{"compound": "Hf5Ge3", "space_group": "P63/mcm", "system": "-1.5% biaxial strain in the (10-10) plane", "method": "PBE", "average DOS within approximately ±0.4 eV of the Fermi level [states/eV per atom]": 0.498, "ΔE vs. the undeformed cell [meV per atom]": 7.527, "average in-plane stress (tensile positive) [GPa]": -4.133}
{"compound": "PdCrO2", "space_group": "C2/m, no. 12", "system": "+3% uniaxial strain along [010], other dimensions held", "method": "LDA", "average DOS within approximately ±0.4 eV of the Fermi level [states/eV per atom]": 0.339, "largest single-site spin moment (m_max) [μB]": 2.027, "ΔE vs. the undeformed cell [meV per atom]": 8.850, "uniaxial normal stress (compression negative) [GPa]": 8.827, "lab value": "unstrained PdCrO2 (delafossite, R-3m): ordered moment 2.2 μB (single crystal, for Cr, 2 K, single-crystal neutron diffraction)"}
{"compound": "SnFeGe", "space_group": "Ima2, no. 46", "system": "spins alternating (110) planes", "method": "r²SCAN", "average DOS within approximately ±0.4 eV of the Fermi level [states/eV per atom]": 0.598, "largest single-site spin moment (m_max) [μB]": 2.345}
{"compound": "SnHfSi2Se8", "space_group": "Pmmm, no. 47", "method": "PBE", "average DOS within approximately ±0.4 eV of the Fermi level [states/eV per atom]": 0.329}
{"compound": "InBiSe", "space_group": "P3m1, no. 156", "method": "PBE", "average DOS within approximately ±0.4 eV of the Fermi level [states/eV per atom]": 0.528}
{"compound": "FeTaO2Se2", "space_group": "Cmmm, no. 65", "method": "PBEsol", "remark": "not the ground state; doubtful", "average DOS within approximately ±0.4 eV of the Fermi level [states/eV per atom]": 0.674}
{"compound": "Ta4WMo3N8", "space_group": "C2/m, no. 12", "method": "r²SCAN", "average DOS within approximately ±0.4 eV of the Fermi level [states/eV per atom]": 0.382}
{"compound": "Nb3MoO8", "space_group": "C222, no. 21", "system": "+0.75% uniaxial strain along [001]", "method": "PBE", "average DOS within approximately ±0.4 eV of the Fermi level [states/eV per atom]": 0.170}
{"compound": "ZrTiGe2", "space_group": "Pmma", "system": "+2% biaxial strain in the (001) plane", "method": "PBEsol", "average DOS within approximately ±0.4 eV of the Fermi level [states/eV per atom]": 0.572, "ΔE vs. the undeformed cell [meV per atom]": 7.534, "average in-plane stress (tensile positive) [GPa]": 3.147}
{"compound": "Ta2WMoS8", "space_group": "Cm", "method": "r²SCAN", "average DOS within approximately ±0.4 eV of the Fermi level [states/eV per atom]": 0.370}
{"compound": "Ti2RuAl3", "space_group": "I-4m2", "method": "LDA", "average DOS within approximately ±0.4 eV of the Fermi level [states/eV per atom]": 0.548}
{"compound": "BaCaSi4", "space_group": "C2221, no. 20", "system": "+1.5% biaxial strain in the (010) plane", "method": "PBEsol", "average DOS within approximately ±0.4 eV of the Fermi level [states/eV per atom]": 0.241, "ΔE vs. the undeformed cell [meV per atom]": 3.939, "average in-plane stress (tensile positive) [GPa]": 1.819}
{"compound": "W3PtS2Se6", "space_group": "P3m1, no. 156", "method": "GFN1-xTB (tight binding)", "average DOS within approximately ±0.4 eV of the Fermi level [states/eV per atom]": 0.285}
{"compound": "WTa5Cr2N8", "space_group": "C2/m, no. 12", "system": "no spin", "method": "PBE", "average DOS within approximately ±0.4 eV of the Fermi level [states/eV per atom]": 0.450}
{"compound": "AgCu11Al4", "space_group": "P-4m2", "system": "at 9 GPa", "method": "PBEsol+D3(BJ)", "average DOS within approximately ±0.4 eV of the Fermi level [states/eV per atom]": 0.290}
{"compound": "Td-tungsten ditelluride", "system": "+2% uniaxial strain along [010], other dimensions held", "method": "PBE", "average DOS within approximately ±0.4 eV of the Fermi level [states/eV per atom]": 0.307}